crystal & symmetry & case & measured & functional & remark & result \\
\hline
Mg4NiGa & I422 & - & - & PET-OMat-S (machine-learned potential) & - & volume 18.5 Å³/atom \\
orthorhombic Ge3 Ni1 Pd2 Ti3 & Amm2, no. 38 & uniaxial strain ε = +3% along [100] & - & hybrid DFT (HSE06) & - & calculated VBM–CBM gap 0.00 eV \\
trigonal Ba1 Cu2 Te2 & P-3m1, no. 164 & in the SrCu2Te2 lattice & - & hybrid DFT (HSE06) & - & avg. NN distance rNN 2.779 Å; average nearest-neighbor distance at the 12-coordinate Ba site 3.531 Å \\
trigonal Mg2 N2 Sr1 & P-3m1, no. 164 & (0001) plane strained biaxially by +2%, remaining dimensions unchanged & - & hybrid DFT (HSE06) & - & calculated VBM–CBM gap 2.63 eV \\
orthorhombic Al2 Ga1 In1 P4 & Amm2, no. 38 & biaxially strained by +0.5% in the (001) plane & - & DFT (r2SCAN) & - & volume 21.8 Å³/atom \\
monoclinic Cd1 Mg1 Te3 Zn1 & P2, no. 3 & - & - & DFT (LDA) & - & volume 27.9 Å³/atom \\
tetragonal As4 Ge2 Mg1 Zn1 & I-4, no. 82 & - & - & MACE-MPA-0 (machine-learned potential) & - & C44 31.11 GPa; Poisson's ratio (Hill) 0.334; polycrystalline longitudinal elastic wave velocity vl 4.397 km s⁻¹; transverse wave speed cT in a polycrystalline solid 2.193 km s⁻¹; Debye temperature ΘD from the average sound velocity 252.0 K \\
orthorhombic Al1 B1 N2 & Pmn21, no. 31 & external pressure of 16 GPa & - & DFT-PBEsol & - & calculated minimum direct band gap 4.510 eV \\
orthorhombic Ba2 F6 Pb1 & Immm, no. 71 & - & - & hybrid DFT (HSE06) & - & calculated minimum direct band gap 6.772 eV \\
PbCl4 & I-42m & at 4.5 GPa & - & r²SCAN+D3(BJ) & without LO-TO splitting & ω_max(Γ) 357 cm^-1 \\
triclinic H2 In1 S2 Tl1 & P-1, no. 2 & - & - & r²SCAN+D3(BJ) & - & εs 7.6 \\
rhombohedral Hf1 S6 V3 & R-3, no. 148 & - & - & DFT (LDA) & - & conduction-band effective mass 1.48 m_0 \\
tetragonal Ga1 Ni1 Pt2 & P4/mmm, no. 123 & - & - & SCAN+rVV10 & doubtful: it includes the strain energy of another functional's geometry & E_f -0.52 eV/atom \\
rhombohedral Cu1 P1 S1 Si1 & R3m, no. 160 & - & - & DFT-PBEsol & - & volume 17.4 Å³/atom \\
hexagonal Mo1 P1 & P-6m2, no. 187 & biaxially strained by -1.5% in the (11-20) plane & unstrained Mo1 P1 (P-6m2): band gap 0 eV (a metal, no gap) & mTASK & - & calculated VBM–CBM gap 0.00 eV \\
Ti2VMoN4 & P-6m2 & - & - & DFT-PBEsol & - & bulk modulus B 324 GPa \\